Relaxed structures from a DFT study of interstitial Co in HfO2 (P21/c)

They can include metastable forms and reference structures, such as a clean host or a free molecule. Learned potentials proposed many of the starting structures, and made any amorphous part.

A periodic cell (CoHf24O48, charge +1, atomic moments summing to 2 μB), relaxed in r2SCAN:
73
Lattice="5.9776 -5.1817 -5.2301 5.9776 5.1817 -5.2301 3.3847 0 10.4407" pbc="T T T"
O 8.516 0.903 -7.103
Hf 10.244 -0.227 -6.895
Hf 7.31 -2.806 -6.316
Hf 7.307 2.359 -6.346
O 8.983 -1.62 -5.973
O 10.837 1.274 -5.414
O 6.199 -1.276 -5.104
O 11.325 -1.248 -5.126
O 6.236 3.907 -5.132
O 8.081 -3.516 -4.469
Co 9.431 0.186 -4.515
O 8.057 1.679 -4.418
Hf 9.798 -2.471 -4.145
Hf 6.794 0.174 -3.669
Hf 12.057 0.183 -3.703
O 8.475 -1.039 -3.333
O 5.328 -3.869 -2.78
O 10.374 1.274 -2.827
O 5.286 1.311 -2.737
O 5.761 -1.352 -2.491
O 10.888 -1.372 -2.502
O 5.816 3.804 -2.542
O 7.623 -4.316 -1.83
O 7.617 0.846 -1.821
O 12.722 0.843 -1.825
O 2.521 0.905 -1.835
Hf 9.332 -0.266 -1.498
Hf 4.201 -0.22 -1.531
Hf 14.469 -0.234 -1.539
Hf 6.459 -2.818 -1.105
Hf 6.462 2.354 -1.104
O 3.024 -1.704 -0.786
O 8.147 -1.733 -0.782
O 8.161 3.45 -0.814
O 9.988 1.236 -0.151
O 4.874 1.26 -0.129
O 10.466 -1.28 0.106
O 5.363 -1.244 0.107
O 7.18 -3.475 0.788
O 7.19 1.71 0.788
O 12.295 1.696 0.766
Hf 8.91 -2.399 1.087
Hf 3.81 -2.299 1.081
Hf 8.919 2.785 1.065
Hf 0.911 0.202 1.494
Hf 6.045 0.2 1.518
Hf 11.113 0.201 1.496
O 2.614 -0.876 1.815
O 7.737 -0.894 1.804
O 12.826 -0.917 1.756
O 7.756 4.282 1.802
O 9.552 -3.868 2.48
O 4.459 1.284 2.496
O 9.554 1.315 2.472
O 4.929 -1.368 2.717
O 10.048 -1.344 2.719
O 10.056 3.83 2.709
O 6.768 0.852 3.402
Hf 3.359 -0.229 3.703
Hf 8.475 -0.236 3.687
Hf 5.588 -2.823 4.124
Hf 5.589 2.348 4.127
O 7.289 -1.74 4.402
O 7.306 3.439 4.392
O 9.133 -3.935 5.078
O 4.006 1.242 5.101
O 9.136 1.24 5.087
O 4.502 -1.275 5.326
O 6.333 1.69 5.997
Hf 8.02 -2.394 6.29
Hf 8.048 2.776 6.265
Hf 5.146 0.207 6.733
O 6.852 -0.893 7.026

A periodic cell (CoHf24O48, charge +4, net moment 3 μB), relaxed in DD-RSH-CAM with forces of up to 0.12 eV/Å left:
73
Lattice="5.9776 -5.1817 -5.2301 5.9776 5.1817 -5.2301 3.3847 0 10.4407" pbc="T T T"
O 8.454 0.897 -7.02
Hf 10.103 -0.235 -6.701
O 8.975 -1.77 -6
O 10.868 1.23 -5.308
O 6.218 -1.232 -5.16
O 11.316 -1.303 -5.114
O 6.32 4.026 -5.127
O 8.111 1.771 -4.467
O 8.046 -3.609 -4.442
Hf 9.838 -2.363 -4.11
Hf 9.89 2.669 -4.143
Hf 6.983 0.235 -3.769
Hf 12.037 0.17 -3.692
Hf 6.548 -4.941 -3.53
O 8.633 -0.895 -3.449
O 5.37 1.328 -2.757
O 10.459 1.297 -2.724
O 5.183 -3.796 -2.642
O 5.928 -1.39 -2.598
O 10.924 -1.351 -2.498
O 5.738 3.853 -2.481
O 7.597 -4.351 -1.867
O 7.615 0.839 -1.843
O 12.762 0.884 -1.835
Hf 4.563 -0.246 -1.712
O 2.501 0.761 -1.573
Hf 9.347 -0.225 -1.52
Hf 14.45 -0.195 -1.549
Hf 6.494 2.387 -1.093
Hf 6.506 -2.826 -1.046
O 8.177 3.464 -0.898
O 8.2 -1.749 -0.804
O 3.065 -1.568 -0.793
O 4.776 1.148 -0.108
O 9.988 1.258 -0.137
O 5.41 -1.313 0.05
Co 2.576 0.006 -0.002
O 10.482 -1.259 0.11
O 7.228 -3.506 0.783
O 7.147 1.723 0.753
O 12.272 1.746 0.775
Hf 8.897 2.781 1.049
Hf 8.916 -2.371 1.082
Hf 6.02 0.192 1.523
Hf 11.123 0.224 1.493
O 2.631 -0.76 1.565
O 7.709 -0.885 1.807
O 12.854 -0.842 1.817
O 7.761 4.289 1.814
O 9.658 -3.84 2.521
O 4.429 1.325 2.5
O 9.546 1.351 2.471
O 4.835 -1.342 2.681
O 10.012 -1.297 2.697
O 10.063 3.857 2.704
O 6.732 0.891 3.389
Hf 3.393 -0.154 3.721
Hf 8.434 -0.171 3.665
Hf 5.577 -2.812 4.121
Hf 10.582 -2.67 4.114
Hf 10.633 2.365 4.085
Hf 5.595 2.398 4.154
O 7.265 -1.678 4.42
O 7.342 3.457 4.449
O 4.038 1.245 5.113
O 9.156 1.301 5.087
O 9.086 -3.871 5.152
O 4.476 -1.247 5.321
O 6.316 1.714 6.099
Hf 7.989 -2.359 6.247
Hf 7.999 2.794 6.295
Hf 5.122 0.152 6.712
O 6.896 -0.835 7.07

A periodic cell (CoHf24O48, charge +3, net moment 2 μB), relaxed in DD-RSH-CAM:
73
Lattice="5.9776 -5.1817 -5.2301 5.9776 5.1817 -5.2301 3.3847 0 10.4407" pbc="T T T"
O 8.464 0.906 -7.034
Hf 10.115 -0.224 -6.702
Hf 7.26 2.366 -6.343
O 8.979 -1.742 -5.994
O 10.855 1.25 -5.313
O 6.23 -1.252 -5.156
O 11.32 -1.28 -5.108
O 6.257 3.975 -5.099
O 8.064 -3.61 -4.457
O 8.107 1.746 -4.471
Hf 9.828 -2.363 -4.123
Hf 9.859 2.709 -4.135
Hf 6.972 0.223 -3.769
Hf 12.026 0.185 -3.691
Hf 6.6 -4.966 -3.531
O 8.624 -0.9 -3.435
O 5.371 1.329 -2.773
O 5.207 -3.806 -2.654
O 10.447 1.307 -2.725
O 5.903 -1.379 -2.588
O 10.917 -1.35 -2.5
O 5.737 3.851 -2.466
O 7.588 -4.337 -1.832
O 7.619 0.847 -1.845
O 12.753 0.878 -1.828
Hf 4.511 -0.22 -1.713
O 2.541 0.794 -1.644
Hf 9.346 -0.225 -1.521
Hf 14.443 -0.206 -1.539
Hf 6.486 2.378 -1.085
Hf 6.483 -2.812 -1.046
O 8.179 3.463 -0.877
O 8.185 -1.739 -0.802
O 3.045 -1.562 -0.775
O 4.835 1.198 -0.134
O 9.992 1.259 -0.133
Co 2.581 0.009 0
O 5.387 -1.284 0.054
O 10.478 -1.26 0.106
O 7.209 -3.484 0.795
O 7.171 1.728 0.767
O 12.288 1.733 0.771
Hf 8.915 -2.375 1.077
Hf 8.906 2.795 1.058
Hf 6.027 0.203 1.513
Hf 11.124 0.223 1.495
O 2.594 -0.789 1.637
O 7.719 -0.877 1.799
O 12.848 -0.852 1.82
O 7.756 4.3 1.812
O 9.633 -3.84 2.515
O 4.435 1.323 2.484
O 9.554 1.349 2.472
O 4.862 -1.343 2.687
O 10.024 -1.307 2.699
O 10.058 3.859 2.723
O 6.738 0.88 3.389
Hf 3.379 -0.17 3.696
Hf 8.446 -0.186 3.664
Hf 5.579 -2.809 4.126
Hf 10.616 -2.71 4.106
Hf 5.585 2.383 4.145
O 7.283 -1.698 4.407
O 7.316 3.453 4.434
O 9.111 -3.902 5.146
O 4.025 1.244 5.106
O 9.154 1.278 5.079
O 4.488 -1.247 5.329
O 6.314 1.711 6.075
Hf 8.012 -2.373 6.247
Hf 8.004 2.802 6.287
Hf 5.135 0.168 6.737
O 6.903 -0.853 7.037

A periodic cell (CoHf24O48, net moment 1 μB), relaxed in DD-RSH-CAM with forces of up to 0.13 eV/Å left:
73
Lattice="5.9776 -5.1817 -5.2301 5.9776 5.1817 -5.2301 3.3847 0 10.4407" pbc="T T T"
O 8.499 0.833 -7.009
Hf 10.265 -0.27 -6.811
Hf 7.316 -2.827 -6.322
Hf 7.303 2.364 -6.327
O 9.07 -1.794 -6.11
O 10.846 1.276 -5.395
O 11.53 -1.35 -5.222
O 6.219 3.919 -5.155
O 6.195 -1.276 -5.11
O 8.063 -3.474 -4.473
Co 9.359 0.329 -4.409
O 7.979 1.781 -4.364
Hf 9.82 -2.35 -4.215
Hf 11.972 0.148 -3.735
Hf 6.77 0.178 -3.661
O 8.433 -1.02 -3.345
O 5.33 -3.868 -2.758
O 10.373 1.322 -2.782
O 5.276 1.315 -2.731
O 5.825 3.811 -2.578
O 5.742 -1.348 -2.489
O 10.889 -1.347 -2.482
O 12.716 0.853 -1.853
O 7.621 -4.316 -1.839
O 2.487 0.837 -1.827
O 7.617 0.811 -1.832
Hf 14.442 -0.232 -1.567
Hf 9.321 -0.263 -1.499
Hf 4.203 -0.216 -1.521
Hf 6.448 -2.824 -1.094
Hf 6.482 2.355 -1.128
O 8.223 3.417 -0.854
O 3.039 -1.727 -0.788
O 8.144 -1.737 -0.773
O 4.908 1.237 -0.131
O 10.01 1.217 -0.139
O 5.357 -1.252 0.114
O 10.448 -1.288 0.122
O 7.173 -3.498 0.771
O 7.237 1.671 0.755
O 12.29 1.694 0.781
Hf 8.884 -2.41 1.091
Hf 3.801 -2.276 1.095
Hf 8.922 2.782 1.057
Hf 0.908 0.225 1.486
Hf 6.035 0.224 1.511
Hf 11.129 0.179 1.526
O 7.723 -0.907 1.822
O 12.85 -0.894 1.777
O 2.636 -0.819 1.794
O 7.731 4.254 1.8
O 9.557 -3.878 2.475
O 4.483 1.333 2.485
O 9.582 1.311 2.48
O 10.031 -1.354 2.724
O 4.924 -1.338 2.719
O 10.041 3.822 2.704
O 6.779 0.875 3.388
Hf 3.365 -0.205 3.69
Hf 8.47 -0.239 3.688
Hf 5.579 -2.829 4.12
Hf 5.58 2.354 4.128
O 7.281 -1.74 4.415
O 7.286 3.456 4.411
O 9.118 -3.936 5.08
O 4.014 1.241 5.099
O 9.124 1.24 5.087
O 4.504 -1.275 5.328
O 6.329 1.694 6.002
Hf 8.019 -2.404 6.292
Hf 8.046 2.793 6.266
Hf 5.154 0.191 6.731
O 6.859 -0.893 7.026

A periodic cell (CoHf24O48, charge +5, net moment 4 μB), relaxed in DD-RSH-CAM with forces of up to 0.14 eV/Å left:
73
Lattice="5.9776 -5.1817 -5.2301 5.9776 5.1817 -5.2301 3.3847 0 10.4407" pbc="T T T"
O 8.49 0.925 -7.053
Hf 10.157 -0.171 -6.614
Hf 7.256 -2.71 -6.325
Hf 7.298 2.39 -6.347
O 9.007 -1.732 -6.041
O 10.937 1.254 -5.261
O 6.24 -1.251 -5.165
O 11.316 -1.3 -5.096
O 6.295 3.979 -5.093
O 8.127 1.737 -4.477
O 8.07 -3.603 -4.448
Hf 9.824 -2.407 -4.128
Hf 9.86 2.722 -4.114
Hf 7.009 0.205 -3.773
Hf 11.948 0.094 -3.616
Hf 6.624 -4.978 -3.511
O 8.653 -0.913 -3.437
O 5.403 1.306 -2.778
O 5.191 -3.836 -2.651
O 10.433 1.306 -2.702
O 5.912 -1.398 -2.6
O 10.929 -1.362 -2.492
O 5.669 3.855 -2.486
O 7.58 -4.339 -1.767
O 7.616 0.83 -1.836
O 12.754 0.899 -1.848
Hf 4.514 -0.219 -1.709
O 2.551 0.784 -1.635
Hf 9.331 -0.215 -1.516
Hf 14.459 -0.169 -1.54
Hf 6.485 -2.759 -1.114
Hf 6.492 2.376 -1.088
O 8.174 3.466 -0.885
O 8.21 -1.753 -0.78
O 3.076 -1.568 -0.763
O 4.842 1.175 -0.126
O 9.969 1.294 -0.117
Co 2.589 0.006 0.007
O 5.433 -1.315 0.065
O 10.515 -1.203 0.103
O 7.294 -3.51 0.837
O 7.167 1.735 0.774
O 12.316 1.682 0.765
Hf 8.884 2.838 1.049
Hf 9.07 -2.313 1.093
Hf 6.04 0.193 1.518
Hf 11.02 0.331 1.491
O 2.606 -0.777 1.657
O 7.73 -0.941 1.809
O 12.784 -0.886 1.801
O 7.759 4.368 1.781
O 9.662 -3.802 2.527
O 4.457 1.319 2.497
O 9.528 1.385 2.486
O 4.875 -1.345 2.692
O 10.081 -1.267 2.691
O 10.057 3.884 2.718
O 6.758 0.874 3.401
Hf 3.398 -0.165 3.71
Hf 8.449 -0.205 3.676
Hf 5.581 -2.798 4.127
Hf 5.625 2.387 4.153
O 7.286 -1.7 4.42
O 7.355 3.466 4.438
O 4.05 1.268 5.126
O 9.176 1.28 5.08
O 9.126 -3.906 5.16
O 4.494 -1.23 5.327
O 6.336 1.768 6.112
Hf 8.022 -2.38 6.237
Hf 8.116 2.701 6.233
Hf 5.157 0.168 6.753
O 6.917 -0.849 7.032

A periodic cell (CoHf24O48, charge +1), relaxed in DD-RSH-CAM with forces of up to 0.22 eV/Å left:
73
Lattice="5.9776 -5.1817 -5.2301 5.9776 5.1817 -5.2301 3.3847 0 10.4407" pbc="T T T"
O 8.45 0.871 -7.033
Hf 10.142 -0.212 -6.728
Hf 7.261 -2.781 -6.315
Hf 7.275 2.367 -6.32
O 8.999 -1.739 -6.029
O 10.842 1.267 -5.333
O 6.218 -1.276 -5.139
O 11.315 -1.247 -5.116
O 6.131 3.894 -5.095
O 8.058 -3.523 -4.443
O 8.06 1.729 -4.447
Hf 9.782 -2.376 -4.156
Hf 9.795 2.773 -4.157
Hf 6.914 0.205 -3.743
Hf 11.997 0.205 -3.704
Hf 6.698 -4.992 -3.619
O 8.605 -0.886 -3.439
O 5.342 1.33 -2.763
O 5.235 -3.824 -2.692
O 10.427 1.327 -2.741
O 5.846 -1.36 -2.547
O 10.892 -1.345 -2.511
O 5.741 3.85 -2.479
O 7.583 -4.327 -1.827
O 7.617 0.86 -1.842
O 12.723 0.87 -1.822
O 2.527 0.831 -1.742
Hf 4.382 -0.189 -1.619
Hf 9.331 -0.222 -1.537
Hf 14.417 -0.223 -1.535
Hf 6.453 -2.807 -1.08
Hf 6.485 2.39 -1.098
O 3.03 -1.68 -0.812
O 8.168 -1.732 -0.812
O 8.184 3.473 -0.834
O 4.957 1.281 -0.151
O 9.987 1.255 -0.136
Co 2.544 -0.015 -0.014
O 5.376 -1.262 0.073
O 10.457 -1.262 0.103
O 7.184 -3.471 0.793
O 7.211 1.726 0.783
O 12.273 1.731 0.784
Hf 8.899 -2.385 1.071
Hf 8.908 2.805 1.071
Hf 6.028 0.217 1.501
Hf 11.113 0.215 1.505
O 2.569 -0.846 1.725
O 7.72 -0.877 1.792
O 12.831 -0.861 1.806
O 7.731 4.305 1.809
O 9.584 -3.851 2.508
O 4.436 1.325 2.466
O 9.551 1.339 2.48
O 4.88 -1.337 2.691
O 10.016 -1.335 2.708
O 10.03 3.85 2.729
O 6.734 0.869 3.39
Hf 3.351 -0.187 3.671
Hf 8.447 -0.212 3.673
Hf 5.566 -2.803 4.127
Hf 5.561 2.372 4.127
O 7.283 -1.72 4.403
O 7.259 3.448 4.414
O 9.088 -3.926 5.127
O 3.995 1.242 5.093
O 9.127 1.239 5.086
O 4.496 -1.248 5.333
O 6.28 1.71 6.036
Hf 8.01 -2.378 6.28
Hf 7.983 2.787 6.295
Hf 5.141 0.181 6.755
O 6.89 -0.852 7.017

A periodic cell (CoHf24O48, charge +1, net moment 2 μB), relaxed in DD-RSH-CAM:
73
Lattice="5.9776 -5.1817 -5.2301 5.9776 5.1817 -5.2301 3.3847 0 10.4407" pbc="T T T"
O 8.449 0.852 -7.045
Hf 10.145 -0.221 -6.723
Hf 7.268 -2.77 -6.32
Hf 7.291 2.356 -6.343
O 8.994 -1.729 -6.01
O 10.849 1.249 -5.325
O 6.211 -1.256 -5.148
O 11.312 -1.265 -5.108
O 6.213 3.931 -5.103
O 8.065 1.722 -4.464
O 8.004 -3.449 -4.391
Hf 9.79 2.763 -4.154
Hf 9.768 -2.363 -4.131
Hf 6.913 0.215 -3.75
Hf 11.994 0.201 -3.701
Hf 6.709 -4.977 -3.572
O 8.609 -0.861 -3.429
O 5.341 1.328 -2.771
O 5.233 -3.825 -2.682
O 10.426 1.326 -2.737
O 5.848 -1.362 -2.56
O 10.889 -1.343 -2.502
O 5.74 3.847 -2.472
O 7.583 -4.326 -1.796
O 2.553 0.897 -1.838
O 7.608 0.867 -1.836
O 12.728 0.868 -1.826
Hf 4.371 -0.211 -1.67
Hf 9.325 -0.214 -1.53
Hf 14.434 -0.215 -1.539
Hf 6.443 -2.803 -1.065
Hf 6.456 2.376 -1.083
O 3.078 -1.742 -0.855
O 8.158 -1.726 -0.808
O 8.153 3.466 -0.806
O 4.87 1.244 -0.141
O 9.986 1.256 -0.136
Co 2.548 -0.006 -0.008
O 5.361 -1.265 0.075
O 10.458 -1.263 0.102
O 7.181 -3.468 0.8
O 7.179 1.716 0.779
O 12.284 1.721 0.777
Hf 8.896 -2.382 1.075
Hf 8.898 2.802 1.07
Hf 6.01 0.208 1.506
Hf 11.118 0.207 1.497
O 2.551 -0.904 1.824
O 7.716 -0.876 1.794
O 12.838 -0.873 1.802
O 7.729 4.3 1.816
O 9.573 -3.85 2.5
O 4.425 1.319 2.474
O 9.555 1.337 2.469
O 4.892 -1.339 2.698
O 10.017 -1.333 2.704
O 10.041 3.856 2.722
O 6.737 0.875 3.382
Hf 3.349 -0.213 3.694
Hf 8.449 -0.208 3.668
Hf 5.57 -2.807 4.123
Hf 5.568 2.373 4.127
O 7.286 -1.721 4.397
O 7.288 3.458 4.418
O 9.104 -3.923 5.124
O 4.006 1.251 5.1
O 9.131 1.258 5.075
O 4.483 -1.258 5.327
O 6.312 1.711 6.004
Hf 8.022 -2.385 6.263
Hf 8.011 2.799 6.28
Hf 5.139 0.207 6.732
O 6.884 -0.86 6.992

A periodic cell (CoHf24O48, charge +5, net moment 2 μB), relaxed in HSE06:
73
Lattice="5.9776 -5.1817 -5.2301 5.9776 5.1817 -5.2301 3.3847 0 10.4407" pbc="T T T"
O 8.483 0.923 -7.04
Hf 10.157 -0.178 -6.634
Hf 7.254 -2.714 -6.331
Hf 7.282 2.382 -6.343
O 9.013 -1.745 -6.053
O 10.914 1.256 -5.267
O 6.249 -1.251 -5.163
O 11.331 -1.292 -5.111
O 6.298 3.977 -5.097
O 8.113 1.752 -4.459
O 8.08 -3.599 -4.442
Hf 9.84 -2.396 -4.128
Hf 9.857 2.725 -4.109
Hf 7 0.209 -3.768
Hf 11.951 0.113 -3.638
Hf 6.629 -4.977 -3.524
O 8.659 -0.904 -3.452
O 5.394 1.314 -2.771
O 5.189 -3.834 -2.652
O 10.427 1.309 -2.7
O 5.92 -1.401 -2.595
O 10.946 -1.356 -2.499
O 5.687 3.853 -2.49
O 7.584 -4.35 -1.764
O 7.611 0.818 -1.821
O 12.753 0.895 -1.842
Hf 4.516 -0.218 -1.698
O 2.556 0.79 -1.643
Hf 9.338 -0.22 -1.517
Hf 14.467 -0.17 -1.542
Hf 6.484 -2.77 -1.102
Hf 6.495 2.378 -1.092
O 8.188 3.455 -0.894
O 8.214 -1.762 -0.796
O 3.067 -1.568 -0.77
O 4.839 1.183 -0.122
O 9.965 1.287 -0.114
Co 2.588 0.007 0.007
O 5.433 -1.311 0.07
O 10.517 -1.209 0.097
O 7.285 -3.504 0.842
O 7.162 1.744 0.788
O 12.32 1.682 0.777
Hf 9.053 -2.325 1.088
Hf 8.892 2.83 1.05
Hf 6.034 0.197 1.521
Hf 11.026 0.314 1.495
O 2.605 -0.782 1.664
O 7.727 -0.937 1.799
O 12.789 -0.878 1.791
O 7.77 4.384 1.759
O 9.654 -3.806 2.526
O 4.448 1.324 2.502
O 9.519 1.379 2.49
O 4.885 -1.344 2.693
O 10.079 -1.275 2.689
O 10.065 3.879 2.714
O 6.749 0.865 3.418
Hf 3.405 -0.167 3.714
Hf 8.45 -0.209 3.681
Hf 5.575 -2.801 4.129
Hf 5.622 2.391 4.149
O 7.289 -1.71 4.415
O 7.362 3.463 4.422
O 4.046 1.266 5.129
O 9.158 1.277 5.088
O 9.121 -3.906 5.157
O 4.504 -1.233 5.327
O 6.324 1.785 6.127
Hf 8.031 -2.376 6.248
Hf 8.107 2.718 6.248
Hf 5.154 0.167 6.75
O 6.917 -0.842 7.029

A periodic cell (CoHf24O48, charge +2, net moment 3 μB), relaxed in HSE06 with forces of up to 0.24 eV/Å left:
73
Lattice="5.9776 -5.1817 -5.2301 5.9776 5.1817 -5.2301 3.3847 0 10.4407" pbc="T T T"
O 8.455 0.865 -7.027
Hf 10.137 -0.228 -6.709
Hf 7.247 -2.741 -6.334
Hf 7.289 2.366 -6.345
O 8.993 -1.745 -6.014
O 10.85 1.242 -5.311
O 6.237 -1.244 -5.157
O 11.326 -1.28 -5.109
O 6.285 3.973 -5.105
O 8.093 1.744 -4.454
O 8.024 -3.506 -4.399
Hf 9.797 -2.366 -4.122
Hf 9.84 2.74 -4.134
Hf 6.949 0.227 -3.76
Hf 12.011 0.191 -3.695
Hf 6.659 -4.959 -3.544
O 8.631 -0.866 -3.441
O 5.356 1.332 -2.77
O 5.217 -3.811 -2.66
O 10.434 1.317 -2.723
O 5.891 -1.372 -2.579
O 10.918 -1.346 -2.501
O 5.753 3.848 -2.469
O 7.587 -4.342 -1.79
O 2.543 0.849 -1.764
O 7.611 0.849 -1.825
O 12.739 0.86 -1.813
Hf 4.449 -0.224 -1.695
Hf 9.345 -0.219 -1.522
Hf 14.456 -0.205 -1.541
Hf 6.468 2.373 -1.079
Hf 6.464 -2.808 -1.05
O 3.084 -1.676 -0.838
O 8.185 -1.742 -0.818
O 8.172 3.451 -0.844
O 4.822 1.207 -0.132
O 9.986 1.256 -0.129
Co 2.569 0.002 -0.002
O 5.397 -1.278 0.069
O 10.485 -1.258 0.101
O 7.192 -3.463 0.815
O 7.163 1.73 0.786
O 12.287 1.74 0.79
Hf 8.912 -2.372 1.075
Hf 8.91 2.801 1.066
Hf 6.015 0.203 1.514
Hf 11.126 0.218 1.495
O 2.588 -0.85 1.756
O 7.732 -0.861 1.786
O 12.859 -0.851 1.799
O 7.753 4.309 1.802
O 9.591 -3.838 2.504
O 4.427 1.323 2.49
O 9.553 1.345 2.474
O 4.903 -1.345 2.698
O 10.037 -1.319 2.695
O 10.066 3.858 2.713
O 6.74 0.872 3.4
Hf 3.373 -0.202 3.698
Hf 8.46 -0.192 3.667
Hf 5.581 -2.811 4.128
Hf 5.583 2.379 4.137
O 7.301 -1.719 4.388
O 7.33 3.451 4.416
O 9.097 -3.905 5.134
O 4.019 1.25 5.109
O 9.146 1.278 5.082
O 4.496 -1.251 5.324
O 6.321 1.728 6.046
Hf 8.029 -2.376 6.252
Hf 8.025 2.807 6.281
Hf 5.142 0.201 6.735
O 6.906 -0.842 6.993

A periodic cell (CoHf24O48, charge +2, net moment 1 μB), relaxed in HSE06:
73
Lattice="5.9776 -5.1817 -5.2301 5.9776 5.1817 -5.2301 3.3847 0 10.4407" pbc="T T T"
O 8.461 0.884 -7.021
Hf 10.143 -0.22 -6.716
Hf 7.257 -2.752 -6.329
Hf 7.271 2.365 -6.332
O 9.004 -1.749 -6.024
O 10.846 1.254 -5.317
O 6.24 -1.255 -5.151
O 11.335 -1.269 -5.116
O 6.244 3.953 -5.107
O 8.06 -3.557 -4.44
O 8.082 1.748 -4.444
Hf 9.816 -2.366 -4.136
Hf 9.83 2.751 -4.139
Hf 6.944 0.219 -3.752
Hf 12.011 0.199 -3.698
Hf 6.664 -4.97 -3.564
O 8.625 -0.885 -3.448
O 5.354 1.334 -2.761
O 5.224 -3.811 -2.668
O 10.431 1.321 -2.726
O 5.885 -1.373 -2.57
O 10.922 -1.346 -2.507
O 5.755 3.846 -2.477
O 7.589 -4.341 -1.803
O 7.614 0.84 -1.825
O 12.734 0.86 -1.811
Hf 4.445 -0.213 -1.674
O 2.537 0.812 -1.707
Hf 9.348 -0.223 -1.528
Hf 14.445 -0.21 -1.541
Hf 6.469 -2.809 -1.059
Hf 6.481 2.379 -1.088
O 8.188 3.45 -0.868
O 8.192 -1.747 -0.819
O 3.048 -1.625 -0.798
O 4.863 1.227 -0.13
O 9.985 1.255 -0.128
Co 2.567 0 -0.004
O 5.394 -1.273 0.065
O 10.486 -1.256 0.101
O 7.193 -3.459 0.814
O 7.175 1.738 0.787
O 12.28 1.746 0.791
Hf 8.917 -2.376 1.076
Hf 8.913 2.803 1.063
Hf 6.025 0.209 1.514
Hf 11.123 0.222 1.5
O 2.594 -0.812 1.699
O 7.737 -0.861 1.783
O 12.857 -0.842 1.798
O 7.755 4.315 1.795
O 9.6 -3.846 2.512
O 4.433 1.328 2.489
O 9.549 1.344 2.48
O 4.894 -1.337 2.691
O 10.04 -1.322 2.699
O 10.06 3.852 2.714
O 6.738 0.865 3.408
Hf 3.374 -0.184 3.693
Hf 8.46 -0.2 3.671
Hf 5.576 -2.807 4.126
Hf 5.58 2.378 4.139
O 7.3 -1.724 4.389
O 7.317 3.442 4.416
O 9.099 -3.91 5.138
O 4.016 1.246 5.109
O 9.136 1.267 5.089
O 4.499 -1.247 5.324
O 6.305 1.73 6.07
Hf 8.025 -2.374 6.261
Hf 8.013 2.801 6.291
Hf 5.141 0.183 6.74
O 6.904 -0.843 7.006

A periodic cell (CoHf24O48, charge -1, net moment 2 μB), relaxed in HSE06:
73
Lattice="5.9776 -5.1817 -5.2301 5.9776 5.1817 -5.2301 3.3847 0 10.4407" pbc="T T T"
O 8.432 0.804 -7.028
Hf 10.183 -0.191 -6.732
Hf 7.29 -2.795 -6.316
Hf 7.314 2.356 -6.315
O 9.021 -1.721 -6.027
O 10.881 1.271 -5.351
O 6.222 -1.241 -5.147
O 11.345 -1.2 -5.11
O 6.205 3.921 -5.104
O 8.043 1.743 -4.459
O 7.961 -3.35 -4.332
Hf 9.792 -2.262 -4.137
Hf 6.876 0.248 -3.73
Hf 11.997 0.268 -3.709
O 8.627 -0.779 -3.45
O 5.262 -3.843 -2.718
O 5.328 1.342 -2.741
O 10.457 1.369 -2.729
O 5.839 -1.348 -2.569
O 10.917 -1.322 -2.504
O 5.733 3.856 -2.473
O 7.615 -4.358 -1.804
O 2.501 0.854 -1.756
O 7.628 0.882 -1.823
O 12.753 0.896 -1.811
Hf 4.273 -0.237 -1.492
Hf 9.35 -0.182 -1.543
Hf 14.446 -0.218 -1.526
Hf 6.475 -2.804 -1.133
Hf 6.466 2.383 -1.095
O 3.127 -1.881 -0.962
O 8.252 -1.764 -0.873
O 8.146 3.481 -0.724
O 4.912 1.38 -0.152
O 9.983 1.259 -0.117
O 5.631 -1.326 0.012
O 10.496 -1.251 0.105
O 7.243 -3.493 0.77
O 7.183 1.699 0.796
O 12.295 1.724 0.805
Co 3.309 0.35 0.865
Hf 3.829 -2.263 0.98
Hf 8.916 -2.375 1.061
Hf 8.875 2.798 1.114
Hf 5.946 0.165 1.481
Hf 11.127 0.209 1.511
Hf 0.81 0.188 1.587
O 7.724 -0.907 1.801
O 12.842 -0.865 1.789
O 7.715 4.303 1.841
O 2.409 -1.074 1.977
O 9.565 -3.849 2.494
O 9.547 1.324 2.492
O 4.368 1.35 2.469
O 10.037 -1.345 2.706
O 10.036 3.848 2.738
O 4.927 -1.319 2.762
O 6.72 0.869 3.392
Hf 3.347 -0.254 3.739
Hf 8.447 -0.216 3.665
Hf 5.567 -2.804 4.138
Hf 5.573 2.367 4.13
O 7.285 -1.71 4.423
O 7.285 3.456 4.42
O 9.115 -3.922 5.103
O 4.03 1.234 5.111
O 9.091 1.254 5.091
O 4.487 -1.271 5.369
O 6.307 1.726 6.035
Hf 8.039 -2.35 6.299
Hf 8.026 2.796 6.309
Hf 5.156 0.201 6.771
O 6.872 -0.856 7.019
